When Fe4Mn2CoPt in P4/mmm is calculated with optB88-vdW, the magnetization M is 2.11 μ_B/atom.
When the (100) face of ordered Zr0.5Ti0.5Si in Pmn2_1 (5.6 Å thick film) is calculated with LDA, the DOS near EF (about ±0.2 eV) is 0.568 states/eV per atom.
When BaSrTiSnO6 in Pmmm is calculated with TPSS (remark: doubtful: it includes the strain energy of another functional's geometry), the E_f is -2.74 eV per atom.
When the (010) face of ordered Hf0.5Zr0.5O2 in P2_1/m (5.4 Å thick film) is calculated with PBEsol, the surface energy is 1.70 J/m2.
We ran PBEsol on the W_Mo defect (next to 4 S and 2 Se) in ordered MoS1.5Se0.5 in P-1 (site fraction 1/8) (remark: doubtful: it includes the strain energy of another functional's geometry) and found that its substitutional energy is 0.20 eV.
We ran GFN1-xTB (tight binding) on Si6Ge5Sn in P3m1 and found that its DOS near EF (about ±0.4 eV) is 0.093 states/eV per atom.
When the (010) face of ordered AlP0.25As0.75 in Cm (6.0 Å thick film) is calculated with LDA, the electron affinity is 4.65 eV.
When the (010) surface of TaNbP2 in Imm2 (6.7 Å film) is calculated with PBE, the surface energy is 2.62 J/m2.
When the S_i^0 defect in MnS in R-3m (Mn-rich case, periodic cell with 28 atoms) is calculated with PBEsol, the ΔEf is 2.36 eV.
When the (110) surface of RhAl3 in P4/mmm (8.0 Å film) is calculated with LDA (remark: doubtful: it includes the strain energy of another functional's geometry), the surface energy is 1.69 J/m2.
When the Sc_Hf defect (site 4 of 5) in HfSiC2 in Cm (dopant: Sc, 10%) is calculated with PBE (remark: doubtful), the total magnetic moment per cell is 0.119 μ_B and the maximum local spin moment is 0.015 μ_B.
We ran vdW-DF-cx on the (10-10) surface of hcp Ni in P63/mmc (10.6 Å film) and found that its calculated band gap Eg is 0.00 eV. As measured, bulk Ni (Fm-3m) has a band gap of 0 eV (a metal, no gap).
When the Sn_Ge^0 defect (site 3 of 3) in ordered Sn1.5Ge1.5N4 in Pm (28-atom cell, chemical potentials of the pure elements) is calculated with SCAN (remark: doubtful: it includes the strain energy of another functional's geometry), the ΔEf is 0.76 eV.
When an atomically thin sheet of BiSbTe3 is calculated with HSE06@PBE (remark: doubtful), the electron affinity is 4.04 eV.
When the (100) face of beta-InGaO3 (12.7 Å thick film) is calculated with PBE, the ionization energy is 6.76 eV.
When the N_O defect (2-fold site) in VO2 in Pnma (site fraction 1/16) is calculated with r²SCAN, the total magnetic moment per cell is 7 μ_B and the maximum local spin moment is 1.076 μ_B.
When NbAsBr in Cm is calculated with PBE (remark: doubtful: the cells may differ in a second way, such as a distortion that only some of them made, so their differences needn't come from the stated change), the calculated density is 5.657 g/cm^3, the mean distance to the closest neighbouring atom is 2.593 Å, the lattice constant a is 18.86 Å, the lattice parameter b is 3.379 Å, the cell parameter along the c axis is 7.189 Å and the β angle of the conventional unit cell is 107.8 degrees.
We ran PBE on the (110) face of L21 NbFe2Al (10.5 Å thick film) (remark: doubtful) and found that its work function Φ is 4.49 eV.
We ran PBE on a slab model of the (0001) surface of Ge3N4 (t ≈ 8 Å, outermost N atoms replaced with P) and found that its mean distance to the closest neighbouring atom is 1.838 Å, its geometric thickness (center to center of the outermost atoms) is 8.689 Å and its nearest-neighbour distance from a substitution site to the rest of the slab is 2.361 Å.
When the H_i^0 defect in Ta2TiC3 in Immm (30-atom cell, chemical potentials of the pure elements) is calculated with PET-OMAD-S (machine-learned potential), the ΔEf is 1.55 eV.
When NaAgPdH4 in I-4m2 is calculated with HSE06@PBE, the calculated band gap Eg is 0.95 eV.
When a neutral Mo-on-W antisite (next to 10 Si) in W3MoGeSi7 in Amm2 (24-atom cell) is calculated with PBE, the DOS near EF (about ±0.4 eV) is 0.153 states/eV per atom.
We ran r²SCAN on the I_S defect (next to 1 Pt and 2 Zr) in a sheet of ZrPtS2Se2 (dopant: I, 25%) (remark: doubtful) and found that its ionization energy is 5.42 eV.
We ran RPBE on a slab model of the (111) surface of ordered Ca0.25Sr0.75 (~14 Å thick) and found that its calculated band gap Eg is 0.00 eV.